First-principles data

CdHgSe2 (I-42d) was studied in vdW-DF3-opt2, where its formation energy equals -0.34 eV/atom.
tetragonal Mn8CrVHf6 (No. 139) was studied in PBEsol (remark: doubtful), where its formation energy equals -0.09 eV/atom.
Within MACE-MPA-0 (machine-learned potential), rhombohedral GaTa2Se2 (No. 166) (remark: doubtful: it includes the strain energy of another functional's geometry) is found to have a formation energy of -0.44 eV/atom.
monoclinic Al2Li5 (No. 15) was studied in AM05 (remark: doubtful: it includes the strain energy of another functional's geometry), where its formation energy equals -0.07 eV/atom.
monoclinic VWS4 (No. 8) was studied in LDA (remark: doubtful: it includes the strain energy of another functional's geometry), where its formation energy equals -1.04 eV/atom.
Within BLYP, cubic PtIrBa2S6 (No. 225) is found to have a formation energy of -0.82 eV/atom.
Within r2SCAN+D3(BJ), triclinic C12H8Br2AgN4 (No. 2) (remark: doubtful: the cells may be in different spin or electronic states, so their differences needn't come from the stated change) is found to have a formation energy of 0.01 eV/atom.
Ni3Fe4 (I4/mmm) was studied in r2SCAN (remark: doubtful: it includes the strain energy of another functional's geometry), where its formation energy equals -0.01 eV/atom.
Within PBEsol, rhombohedral BiTiSc2O6 (No. 146) is found to have a formation energy of -2.83 eV/atom.
Within SevenNet-0 (machine-learned potential), orthorhombic Al3Co3MoTa (No. 25) is found to have a formation energy of -0.31 eV/atom.
Within SCAN, Ag3AuSe2 (R32) (remark: doubtful: it includes the strain energy of another functional's geometry) is found to have a formation energy of -0.08 eV/atom. In the lab, Ag3AuSe2 (I4132) shows a formation enthalpy of -0.133 eV per atom (at 298 K, by galvanic cell measurements).
Within LAK, BaSc2FeO6 (R-3) (remark: doubtful: it includes the strain energy of another functional's geometry) is found to have a formation energy of -2.78 eV/atom.
ScSi (Pnma) was studied in MACE-MPA-0 (machine-learned potential), where its formation energy equals -0.82 eV/atom.
Within HSE06+D3(BJ), monoclinic Mo3TaS5Te3 (No. 6) (remark: doubtful: it includes the strain energy of another functional's geometry) is found to have a formation energy of -0.79 eV/atom.
Within optPBE-vdW, La2Mo2C3 (C2/m) is found to have a formation energy of -0.30 eV/atom.
Within r2SCAN, orthorhombic SnHgCu2SSe3 (No. 38) is found to have a formation energy of -0.29 eV/atom.
CrNb2CN2 (P-3m1) was studied in AM05 (remark: doubtful: it includes the strain energy of another functional's geometry), where its formation energy equals -0.86 eV/atom.
rhombohedral RhSrBaSi (No. 160) was studied in LDA (remark: doubtful: it includes the strain energy of another functional's geometry), where its formation energy equals -0.53 eV/atom.
rhombohedral Ru12LaB6 (No. 166) was studied in PBEsol, where its formation energy equals -0.25 eV/atom.
CaAgS2 (P4/mmm) was studied in HSE06 (remark: doubtful: it includes the strain energy of another functional's geometry), where its formation energy equals -1.01 eV/atom.
hexagonal CoHf6Se2 (No. 189) was studied in LDA, where its formation energy equals -0.69 eV/atom.
Pb7SnSe8 (Fm-3m) was studied in HSE06, where its formation energy equals -0.59 eV/atom.
Within PBEsol, monoclinic WPbBa2O6 (No. 12) is found to have a formation energy of -2.43 eV/atom.
cubic In7Ti (No. 225) was studied in PBEsol, where its formation energy equals 0.04 eV/atom.